First-principles data

* rhombohedral CuInC₂O₆ (R3̄): MACE-MPA-0 (machine-learned potential) volume per atom 11.1 Å³ per atom
* half-Heusler HfPtGe: DFT-HSE06 calculated Eg (direct) 2.348 eV
* monoclinic potassium hexachlorostannate(IV): DFT-PBEsol formation energy from the elements -1.55 eV atom⁻¹; vs lab value: K2SnCl6 (Fm-3m): formation enthalpy = -1482 kJ/mol (powder, 298 K, experimental value quoted from the HSC Chemistry 8 database)
* tetragonal InBP₂ (P4̄m2): PET-OMat-S (machine-learned potential) formation energy from the elements 0.05 eV atom⁻¹
* tetragonal zirconium oxide: DFT-PBE (remark: doubtful) directionally averaged hole effective mass (harmonic mean) 1.510 m0
* monoclinic Ta₅WN₆ (Cm): DFT-PBEsol calculated Eg 0.00 eV
* tetragonal ordered ZnSe₀.₂₅Te₀.₇₅ (P4̄m2): DFT-PBEsol (remark: without LO-TO splitting) ω_max(Γ) 209 cm-1
* monoclinic NaNiSe₂ (C2/c): PET-OMat-S (machine-learned potential) (remark: doubtful: it relaxed to a cell whose proportions differ from the given one's by over 8%) volume per atom 21.5 Å³ per atom
* TiMoN (I-4m2), on the lattice of WMoN: DFT-r2SCAN calculated Eg 0.00 eV
* orthorhombic ordered W₀.₇₅Mo₀.₂₅O₃ (Pmm2): MACE-MPA-0 (machine-learned potential) lowest optical-branch frequency at the BZ center (negative for an imaginary mode) -83.81 cm-1
* α-NiS (P63/mmc), -1.2% biaxial strain in the (11-20) plane: DFT-PBEsol volume per atom 12.6 Å³ per atom; vs lab value: unstrained NiS (P63/mmc): volume = 13.60 Å³/atom (diffraction)
* monoclinic CuZn₂O₃ (Cm): vdW-DF-C09 (remark: doubtful) formation energy from the elements -1.24 eV atom⁻¹